First-principles data

Q: What does r2SCAN meta-GGA give for LiLaV2O7 (I-4m2) (+2% uniaxial strain along [110])?
A: The V/N is 11.7 Å³/atom.

Q: What does DFT (PBEsol) give for rock-salt thulium antimonide?
A: The V/N is 28.7 Å³/atom.
In the lab, it shows a volume of 28.14 Å³/atom (diffraction).

Task: estimate the r2SCAN+D3(BJ)-ATM result for K2TaBiO6 (Amm2).
Answer: V/N 13.5 Å³/atom

Q: What does DFT (PBEsol) give for CuZn5O6 (P3m1) (+1.5% shear strain between [11-20] and [0001])?
A: The total magnetic moment per atom is 0.03 μB/atom.

Q: What does MACE-MPA-0 (machine-learned potential) give for Fe3Co3Si2 (R3m) (+0.5% biaxial strain in the (0001) plane)?
A: The energy relative to the unstrained structure is 0.816 meV/atom and the average of the two in-plane principal stresses (tension taken as positive) is 2.336 GPa.

Q: What does SevenNet-l3i5 (machine-learned potential) give for GeHfO4 (Cmmm)?
A: The lowest zone-centre optic mode frequency (negative when imaginary) is 136.3 cm⁻¹.

Task: estimate the r2SCAN meta-GGA result for In3Na5O4 (Pmm2) (+0.5% uniaxial strain along [010]).
Answer: V/N 17.8 Å³/atom

Q: What does DFT (PBE) give for ScBN2 (R3m)?
A: The V/N is 10.1 Å³/atom.

Task: estimate the GFN1-xTB (tight binding) result for GeSi2N4 (P21/m) (+2% uniaxial strain along [010], other dimensions held).
Answer: me* 0.95 m_0

Q: What does HSE06 hybrid DFT give for Cu2InGaO4 (P2/m)?
A: The calculated smallest valence-to-conduction band gap at the same k-point is 2.084 eV.

Task: estimate the r2SCAN meta-GGA result for B6O (boron suboxide) (R-3m) (-4.5% uniaxial strain along [0001], other dimensions held).
Answer: hole effective mass (harmonic mean over directions) 0.472 m_0, energy relative to the unstrained structure 24.16 meV/atom and tension-positive uniaxial stress -23.84 GPa

Q: What does PBE+U give for β-TeVO4 (P21/c)?
A: The ΔHf is -2.00 eV atom⁻¹.